Simulation summary

La₃Ir₂ (R3̄, no. 148) was studied in r2SCAN, where its ΔHf equals -0.73 eV atom⁻¹.
vacancy-ordered double perovskite cesium titanium(IV) iodide was studied in an optimally tuned hybrid with spin-orbit coupling, where its theoretical bandgap energy equals 2.64 eV. Experimentally, it has a band gap of 1.02 eV.
ScRhAl (Pnma) was studied in r2SCAN, where its density equals 5.72 g cm⁻³, its atomization energy per atom equals 5.32 eV atom⁻¹ and its N(EF) equals 0.57 per eV per atom.
ScFeSb (Pnma) was studied in r2SCAN, where its atomic volume equals 19.1 Å³ per atom.
Within r2SCAN, YCo₂Sn (Fm3̄m, no. 225) is found to have an atomic volume of 17.0 Å³ per atom.
YIrSn (P6̄2m, no. 189) was studied in r2SCAN, where its density equals 10.49 g cm⁻³, its atomization energy per atom equals 5.74 eV atom⁻¹ and its N(EF) equals 0.794 per eV per atom.
Within r2SCAN, CsSr₂ReO₆ (P4/n, no. 85) is found to have an atomic volume of 15.7 Å³ per atom.
Gd₃Ni₂ (P4̄c2, no. 116) was studied in PBE, where its total magnetic moment per atom equals 0.00 Bohr magnetons per atom. Experiment gives Gd3Ni2 (C2/m) a net moment of 4.2 μB/atom (at 5 K, by magnetisation, on a polycrystal).
ZrFe₆Ge₆ (P6/mmm, no. 191) was studied in PBE, where its density equals 7.95 g cm⁻³, its signed distance to the hull of all other phases (positive above) equals -28 meV atom⁻¹, its atomization energy per atom equals 4.74 eV atom⁻¹ and its N(EF) equals 0.51 per eV per atom.
MnCl3 (C2/m) (double counting: following, kelvin: 600) was studied in PBEsol+DMFT at 600 K, paramagnetic, where its paramagnetic bandgap Eg calculated with DMFT equals 1.0 eV, its largest long-lived local moment along one axis in paramagnetic DMFT equals 4.0 μB and its maximum instantaneous local moment along a single axis (DMFT) equals 4.13 μB.
Within r2SCAN, Sr₂MnSbO₆ (I4/mmm, no. 139) is found to have a ΔHf of -2.47 eV atom⁻¹.
Cs₃Sb₇ (P6₃mc, no. 186) was studied in r2SCAN, where its density equals 3.05 g cm⁻³, its signed distance to the hull of all other phases (positive above) equals 30 meV atom⁻¹ and its atomization energy per atom equals 2.37 eV atom⁻¹.